Computed values

## K$_3$Sb$_2$Cl$_9$ [P321], -1.5% (0001) biaxial strain
r2SCAN meta-GGA results
volume: 31.6 Å³/atom

## Ga2Se3 [P6122]
DFT (PBEsol) results
mean electron mass: 0.12 m_e

## ordered SrHf$_{0.5}$Zr$_{0.5}$O$_3$ [Pmma]
DFT (PBEsol) results
density: 6.605 g/cm³
mean distance to the nearest neighbour: 2.157 Å
lattice constant a: 8.115 Å
lattice constant b: 5.779 Å
lattice constant c: 5.800 Å

## CdMn$_2$O$_3$ [C2/m], FM spin arrangement
DFT (PBEsol) results
lattice constant a: 16.56 Å
lattice constant b: 3.170 Å
lattice constant c: 5.574 Å
density: 6.489 g/cm³
mean distance to the nearest neighbour: 2.202 Å
β of the conventional cell: 109.0 °

## Zn4SSe2Te [P3m1]
DFT (PBE) results
remark: without LO-TO splitting
top optical phonon: 294 cm-1

## ordered Ta$_{0.6}$Nb$_{0.4}$Ru [P4/mmm], -3% (110) biaxial strain
DFT (PBEsol) results
density of states within about 0.2 eV of the Fermi level: 1.015 states/eV per atom
mean in-plane stress, positive in tension: -10.48 GPa

## monoclinic aluminium chloride (AlCl3) [C2/m], pressure: 1 GPa
PBE+D3(BJ) results
lattice constant a: 5.886 Å
lattice constant b: 10.19 Å
lattice constant c: 6.009 Å
density: 2.594 g/cm³
mean distance to the nearest neighbour: 2.320 Å
shortest distance from Al to its first shell of neighbours: 2.320 Å
observed: AlCl3 (C2/m): a = 5.914, b = 10.234, c = 6.148 Å (diffraction structure refinement, on the paper's own axes); AlCl3 (D015, C2/m) at ambient pressure: density 2.44 g/cm³

## ordered In$_{0.5}$Ga$_{0.5}$Sb [P3m1]
revPBE results
volume: 33.9 Å³/atom

## 2H-CuAlO$_2$ [P6$_3$/mmc], -1% (0001) biaxial strain
DFT (PBEsol) results
remark: doubtful
mean in-plane stress, positive in tension: -3.546 GPa

## hexagonal WSi$_2$ [P6$_2$22], +2.25% (10$\bar{1}$0) biaxial strain
r2SCAN meta-GGA results
energy relative to the unstrained cell: 21.79 meV/atom
mean in-plane stress, positive in tension: 11.22 GPa

## NbP [I4$_1$md], ε_[110] = -2%, uniaxial
PET-OMAD-S (machine-learned potential) results
lowest optical phonon at the zone centre (negative if imaginary): 171.2 cm⁻¹

## Cu$_2$GaScO$_4$ [P$\bar{3}$m1]
AM05 results
mean electron mass: 0.46 m_e

## B$_4$N$_3$P [Cm], -1.5% (001) biaxial strain
DFT (PBEsol) results
calculated band gap: 0.74 eV

## K$_4$TeO$_5$ [P$\bar{1}$]
SevenNet-0 (machine-learned potential) results
volume: 17.7 Å³/atom

## HfZrBi2Br2, sheet, +1% biaxial strain in its plane
DFT (PBE) results
density of states within about 0.2 eV of the Fermi level: 0.511 states/eV per atom
energy relative to the unstrained cell: 1.306 meV/atom
mean in-plane stress, positive in tension: 0.614 N/m

## NaLaSn2O6 [Fm-3m], at 12 GPa
DFT (PBE) results
density: 6.512 g/cm³
mean distance to the nearest neighbour: 2.156 Å
shortest distance from Sn to another atom: 1.991 Å